Simulation summary

Q: What does LDA give for Ga [Cmce]?
A: The DOS within ~0.2 eV of E_F is 0.218 states/eV per atom.

Task: estimate the CHGNet 0.3.0 (machine-learned potential) result for CGeSi₂ [Cm] (+2% (010) biaxial strain, out-of-plane dimension fixed) (remark: doubtful: it relaxed to a cell whose proportions differ from the given one's by over 8%).
Answer: energy difference ΔE with respect to the unstrained lattice 11.27 meV atom⁻¹ and average in-plane stress (tensile positive) 5.594 GPa

Task: estimate the rSCAN result for H [Cmmm] ([010]–[100] shear strain: +1.5%).
Answer: average electron effective mass 0.79 m_e

Task: estimate the PBEsol result for Mn₂OTe [Pmm2].
Answer: ΔE_f -0.71 eV/atom

Q: What does PBEsol give for Ba₂O₆TiZr [P4/mmm] (+0.8% [001] uniaxial strain)?
A: The avg. transverse strain ε_T is -0.180 %.

Task: estimate the HSE06 result for F₁₂PtRb₄Ti [P-3m1].
Answer: calculated E_g 4.99 eV

Task: estimate the PBEsol result for HfTiO4 [P21/c] (-1% uniaxial strain along [100]).
Answer: lowest ω_opt(Γ) (< 0 if imaginary) -148.7 cm⁻¹

Q: What does MACE-MPA-0 (machine-learned potential) give for an ultrathin sheet of SbScSe₄Sn?
A: The average in-plane Young's modulus of the sheet is 60.62 N/m.

Task: estimate the PBE0 result for Cu2ZnSnSe4 [I-42m] (at 4 GPa).
Answer: calculated E_g 1.41 eV
Experimentally, Cu2ZnSnSe4 (tetragonal, I-4) at ambient pressure has a band gap of 1.0 eV.

Q: What does r²SCAN give for Al₂Ga₂InN₆Sc [Cm] (+1% (100) biaxial strain)?
A: The a-axis lattice constant is 11.85 Å, the b lattice parameter is 3.304 Å, the c-axis length is 7.848 Å, the mass density is 4.891 g/cm³, the mean nearest-neighbour (NN) spacing is 1.950 Å and the shortest Ga–neighbor distance in the first coordination shell is 1.918 Å.

Task: estimate the PBE result for cubic Li3Bi [Fm-3m].
Answer: lowest ω_opt(Γ) (< 0 if imaginary) 156.9 cm⁻¹

Q: What does PET-OMat-S (machine-learned potential) give for CHfN₂Nb₂ [P-3m1]?
A: The ΔE_f is -1.13 eV/atom.

Task: estimate the GW (G0W0 from PBEsol) result for AsGa₂P [P-4m2] ([110]–[001] shear strain: +1.5%).
Answer: calculated min. direct gap 1.454 eV
Experiment gives GaP0.5As0.5 (alloy, F-43m) a smallest direct gap of 2.04 eV (polycrystal, 1e+17 carriers per cm³, 300 K, electroreflectance).

Q: What does PET-OMAD-S (machine-learned potential) give for MoN₂Ti [P6₃/mmc]?
A: The elastic stiffness coefficient c44 is 199.2 GPa.

Task: estimate the revTPSS result for HfO₄Si [Ima2] (at p = 3 GPa).
Answer: average electron effective mass 0.65 m_e

Q: What does PBEsol give for O₄SnZn₃ [Imm2]?
A: The harmonic mean of the directional hole effective masses is 0.795 m_e.

Q: What does PBEsol give for Cu₂HgO₄Sn [I-42m]?
A: The average volume per atom is 13.7 A^3/atom.

Q: What does GW (G0W0 from PBE) give for zinc-blende AlP [F-43m]?
A: The calculated min. direct gap is 4.197 eV.
Experiment gives it a smallest direct gap of 3.62 eV (zincblende, 300 K, excitonic gap, photoluminescence).

Q: What does r²SCAN give for alpha-alane (AlH₃)?
A: The average volume per atom is 8.2 A^3/atom.
As measured, AlH3 (Pnnm) has a volume of 9.52 Å³/atom (293 K, diffraction).

Task: estimate the rev-vdW-DF2 result for BiGe₂S₅Sb [R3m].
Answer: calculated E_g 0.00 eV

Q: What does PW91 give for Li2Pt4BiAsO8 [P4mm]?
A: The average electron effective mass is 0.41 m_e.

Q: What does PBE give for a sheet of PtSe2 (+1.5% biaxial strain in its plane)?
A: The conduction band minimum below the vacuum level is 4.36 eV.

Task: estimate the LDA result for Cs2TaNbO6 [P4/mmm].
Answer: calculated min. direct gap 1.317 eV

Task: estimate the LDA+SOC result for Al₄AsP₃ [P-4m2] (+2.25% (001) biaxial strain, out-of-plane dimension fixed).
Answer: harmonic mean of the directional hole effective masses 0.307 m_e